DFT results

Crystal & Symmetry & System & lab value & Functional & Result \\
\hline
magnesia & Cmc21, #36 & - & MgO (B1 halite (rocksalt), Fm-3m): bulk modulus = 159.6 GPa (single crystal, single-crystal synchrotron XRD in diamond-anvil cell) & PET-OMAD-S (machine-learned potential) & bulk modulus B0 115 GPa \\
Ca3Ir2Au & P4/mmm & - & - & DFT-PBEsol & calculated electronic band gap 0.00 eV \\
SnIrCoMn & Pmmm, #47 & - & - & WC & electronic DOS in a window of about ±0.2 eV centered on the Fermi energy 0.727 states/eV per atom; average electron speed at the Fermi level 2.211 10⁵ m/s; near-EF spin polarization 9.68 %; largest local magnetic moment (spin contribution) 3.371 Bohr magnetons \\
Ca2Mg4Te3S3 & C2/m & - & - & PET-OMAD-S (machine-learned potential) & V/N 23.5 Å^3/atom \\
CuAuHf & P4/nmm, #129 & - & - & TPSS & E_form -0.32 eV per atom \\
nickel perrhenate & P-3m1, #164 & biaxially strained by +3% in the (0001) plane & - & SCAN+rVV10 & magnetization M 0.18 μB/atom \\
Na2CdGeSeS3 & Cm & - & - & DFT-PBEsol & vL (polycrystal) 3.507 km s⁻¹; shear sound speed (polycrystalline) 1.792 km s⁻¹; elastic Debye temperature θD 214.9 K \\
IrFe5 & C2/m, #12 & - & - & DFT-r2SCAN & magnetization M 2.43 μB/atom \\